wurtzite-derived Mg2PN3, under uniaxial strain of -0.75% in the [001] direction
functional: RS-DDH
strong optical absorption onset E_onset at 10 μm⁻¹: 7.017 eV
reflectance at 589 nm: 9.853 %
real part of the complex refractive index at 589 nm: 1.915
imaginary part of the refractive index at 589 nm: 0.000
real part of the complex refractive index at 193 nm: 2.318
imaginary part of the refractive index at 193 nm: 0.002

B19 TiPd [Pmma, orthorhombic], under uniaxial strain of -2.4% in the [100] direction
functional: vdW-DF-cx
average DOS within approximately ±0.2 eV of the Fermi level: 1.188 states/eV per atom
⟨vF⟩: 2.844 10⁵ m/s

C10H12N2S4 [P-1, triclinic]
functional: DD-r2SCANH
calculated band gap Eg: 5.06 eV

Ca6SO2Br6 [P-31m, trigonal]
functional: rVV10
E_f: -2.44 eV per atom

C6H3F3 [C2/c, monoclinic], pressurized to 2 GPa
functional: rVV10
mean atomic volume: 9.5 Å^3/atom
measured: C6H3F3 (C2/c) at ambient pressure: volume = 11.65 Å³/atom (233 K, diffraction)

NbGe2 [I4/mmm, tetragonal], (001) in-plane biaxial strain of -1.5%
functional: HISS
average DOS within approximately ±0.2 eV of the Fermi level: 0.226 states/eV per atom
⟨vF⟩: 9.057 10⁵ m/s
total energy per atom referenced to zero strain: 8.994 meV atom⁻¹
⟨σ∥⟩ (tension positive): -5.874 GPa

C16H4Cl4P4 [P-1, triclinic]
functional: DFT-LDA
calculated Eg^dir: 1.331 eV

BaZnO2 [P3_121, trigonal], under uniaxial strain of -1% in the [0001] direction
functional: r2SCANh
calculated Eg^dir: 3.754 eV